Calculated properties

SrB2S4 (space group R-3), (0001)-plane biaxial strain: +3% by DFT-PBEsol -> hole mass (harmonic mean over directions) 1.516 m_e, energy relative to the unstrained cell 10.59 meV/atom, mean in-plane stress, positive in tension 2.665 GPa
Ti2S3 (space group R-3c) by DFT-r2SCAN -> volume 17.8 Å³ per atom
Hf3MoN3 (space group R3m), under 6 GPa pressure by v2-sregTM -> density of states within about 0.2 eV of the Fermi level 0.716 states/eV per atom
lithium hexafluorohafnate (space group P-31m) by HISS+SOC -> volume 11.0 Å³ per atom [measured: volume = 11.06 Å³/atom (293 K, diffraction)]
Ge2SnC2 (space group C2/m) by DFT (LDA) -> calculated band gap 0.00 eV
silicon dioxide (space group P212121) by DFT-PBEsol -> calculated band gap 5.55 eV [measured: SiO2 (amorphous): band gap = 9.3 eV (photoconductivity)]
RbLiHgTe2 (space group I-4m2) by MS0 -> hole mass (harmonic mean over directions) 0.288 m_e
La2TiGeO7 (space group Cmc21) by MACE-MPA-0 (machine-learned potential) (remark: without LO-TO splitting) -> top optical phonon 829 cm⁻¹
CaInBr3 (space group R3m) by DFT-PBEsol -> calculated band gap 3.56 eV
zinc silicon nitride (space group R-3m) by DFT-r2SCAN -> calculated band gap 0.00 eV
MoCu8 (space group I4/mmm) by MS-PBEl -> density of states within about 0.2 eV of the Fermi level 0.474 states/eV per atom
Hf2PtNiSi2 (space group R3m) by B3LYP -> calculated band gap 1.73 eV